Computed values

orthorhombic PbZrO3 in Amm2 | PBE | maximum first-shell bond length around lead 2.665 Å
trigonal Ga2AlP2Sb in P3m1 | MACE-MPA-0 (machine-learned potential) | formation energy from the elements -0.35 eV atom⁻¹
tetragonal ScNbSn4 in I422, ε_biax = +1.5% in the (110) plane | optB88-vdW | average DOS within approximately ±0.2 eV of the Fermi level 0.750 states/eV per atom
zinc-blende CdS in F-43m | LDA | hole eff. mass (directional harmonic avg.) 0.277 m_e | ω_max(Γ) of the simulation cell 300.8 cm-1 [measured: CdS (phase not stated): hole mass 0.8 m_e (weighted average)]
gamma-CuI, ε_biax = -0.75% in the (111) plane | LDA | hole eff. mass (directional harmonic avg.) 0.367 m_e [measured: unstrained CuI (F-43m): hole mass 1.4 m_e (from emission band temperature shift, exciton-electron collision emission)]
trigonal LiPdGaF6 in P-31c, ε_biax = +1% in the (0001) plane | r2SCAN | average DOS within approximately ±0.4 eV of the Fermi level 0.566 states/eV per atom | elastic strain energy 0.650 meV/atom | ⟨σ∥⟩ (tension positive) 1.147 GPa
monoclinic Hf2Si2SO7 in Cm | HSE06@PBE | calculated smallest direct gap 5.220 eV
TiVO4 in Cmmm | PBE | volume 10.4 Å³ per atom
trigonal TiMoN2 in P-3m1 | PBEsol | average DOS within approximately ±0.2 eV of the Fermi level 0.270 states/eV per atom | mean carrier speed at the Fermi energy 3.714 10⁵ m/s
monoclinic NiFe in P2/m | WC | volume 10.9 Å³ per atom [measured: NiFe (P4/mmm): volume 11.49 Å³/atom (diffraction)]
rhombohedral Ga2O3 in R3m | MS2 (remark: doubtful: it includes the strain energy of another functional's geometry) | formation energy from the elements -1.77 eV atom⁻¹ [measured: Ga2O3 (C2/m): formation enthalpy -1100 kJ/mol (298 K)]
monoclinic HfZrNi2Si4 in Pm, ε_biax = +1.5% in the (001) plane | PBE | average DOS within approximately ±0.2 eV of the Fermi level 0.304 states/eV per atom